Simulation summary

formula; space group; method; volume [Å³ per atom]; experimental value
Zr2S2SeTe; P3m1; r²SCAN+rVV10; 25.5; -
Ti3O; Cmmm; DFT-PBEsol; 13.0; Ti3O (P-31c): volume = 13.72 Å³/atom (diffraction)
Zn2CuAl3; P-3m1; DFT-PBEsol; 14.7; -
SrGeF; R-3m; PET-MAD-S 1.6 (machine-learned potential); 20.8; -